First-principles data

[DFT-PBEsol] Hf3Pd2Ni2P4 (Pm): mean atomic volume = 15.2 Å3/atom
[DFT-PBEsol] La3Cu2Cd4 (C2/m), on the lattice of La3Cu2Zn4: average DOS within approximately ±0.2 eV of the Fermi level = 0.783 states/eV per atom
[DFT (LDA)] SiO2 (P21/c), -1% biaxial strain in the (001) plane: calculated minimum direct band gap = 5.594 eV [measured: unstrained SiO2 (P42/mnm): optical gap 8.75 eV (single crystal, 290 K, optical absorption threshold)]
[BLYP] HgCdSSe (Cm): mean atomic volume = 30.3 Å3/atom
[HSEsol] Zr2RuGe2 (P4/mbm), uniaxial [110] strain of +1%: calculated energy gap = 0.00 eV
[MS-B86bl] W2Ru5Ni (Amm2): average DOS within approximately ±0.2 eV of the Fermi level = 0.625 states/eV per atom
[DFT-PBEsol] TaCrFe4 (P-3m1), in the TaMoFe4 lattice (remark: doubtful): net magnetic moment μ = 0.55 μB/atom
[LAK] Pb2W2S3Se5 (P3m1): average DOS within approximately ±0.4 eV of the Fermi level = 0.475 states/eV per atom
[evGW0@r²SCAN] YSc4AlN6 (P3m1): calculated minimum direct band gap = 2.157 eV
[DFT-r2SCAN] Ti3NbC2N2 (R-3m), at 12 GPa: mean atomic volume = 9.8 Å3/atom
[DFT-r2SCAN] Ga5AlAs2Sb4 (C2): D_calc = 5.234 g/cm3, ⟨dNN⟩ = 2.536 Å, lattice constant a = 17.91 Å, b = 5.992 Å, c-axis lattice parameter = 5.985 Å, β angle of the conventional unit cell = 90.03 °
[DFT-PBEsol] CaCrRh2 (P4/mmm), at 9 GPa: net magnetic moment μ = 0.49 μB/atom
[DFT-r2SCAN] Zr2WAl2 (P4/mbm): D_calc = 7.538 g/cm3, ⟨dNN⟩ = 2.649 Å, lattice constant a = 7.022 Å, c-axis lattice parameter = 3.755 Å, average Al-site bond length (9 nearest neighbors) = 2.770 Å
[DFT-PBEsol] Cu2TeSe6 (P-31m), on the lattice of Pd2TeSe6: arithmetic mean of the Voigt and Reuss shear moduli = 21.20 GPa, isotropic Young's modulus in the Voigt–Reuss–Hill (VRH) scheme = 57.34 GPa, stiffness matrix element C11 = 95.74 GPa, stiffness matrix element C12 = 45.13 GPa, stiffness matrix element C13 = 52.90 GPa, stiffness matrix element C33 = 89.58 GPa
[EAM (force field)] Co2PtFe4 (I4mm) (remark: doubtful: it relaxed to a cell whose proportions differ from the given one's by over 8%): arithmetic mean of the Voigt and Reuss shear moduli = 77.57 GPa, isotropic Young's modulus in the Voigt–Reuss–Hill (VRH) scheme = 206.4 GPa, νH = 0.331, longitudinal sound velocity vl (polycrystalline) = 5.284 km/s, S-wave velocity of the polycrystalline material = 2.659 km/s, θD from the mean sound velocity = 392.2 K
[DFT-HSE06] In3Al3P4As2 (P3m1), +3% biaxial (0001) strain at constant perpendicular cell length: calculated minimum direct band gap = 1.525 eV, direction-averaged hole mass mh (harmonic mean) = 0.270 m0
[PBE0] Sn2H2Cl4 (P21/c): calculated minimum direct band gap = 5.095 eV
[DFT-PBEsol] Ca3MgTe4O16 (C2): direction-averaged hole mass mh (harmonic mean) = 2.675 m0
[PET-OMat-S (machine-learned potential)] MgSc3Au2 (P4/mmm): lowest zone-center optical phonon frequency (negative if imaginary) = 51.16 cm⁻¹
[MACE-MPA-0 (machine-learned potential)] Ti4MoCu3 (P4/mmm), uniaxial [100] strain of -2.4%: strain energy = 2.310 meV atom⁻¹, applied uniaxial stress (σ > 0 for tension) = -1.967 GPa
[r²SCAN-L] SnS (stannous sulfide) (P63/mmc): average DOS within approximately ±0.2 eV of the Fermi level = 0.132 states/eV per atom
[RPA@r²SCAN] V5MoC4 (P4/m): E_f = -0.28 eV atom⁻¹
[rVV10] C3H6N10O3 (P1), P = 6 GPa: mean atomic volume = 7.9 Å3/atom [measured: C3H6N10O3 (P1) at ambient pressure: volume 9.53 Å³/atom (296 K, diffraction)]
[r²SCAN+SOC] Y2CoNi (P4/mmm): average DOS within approximately ±0.2 eV of the Fermi level = 0.508 states/eV per atom, maximum local spin moment = 1.441 μB, max. abs. orbital moment on a single atom = 0.050 μB